crystal  symmetry  expt.  theory  result
NaAlF4 (sodium tetrafluoroaluminate)  P21/c  NaAlF4 (Cmcm): volume 11.86 Å³/atom (293 K, diffraction)  r2SCAN  volume per atom 11.4 A^3/atom
BiTaO4 (bismuth tantalate)  P2/c  BiTaO4 (P-1): band gap 3.06 eV (powder, UV-vis diffuse reflectance)  HSE06  calculated E_g 3.94 eV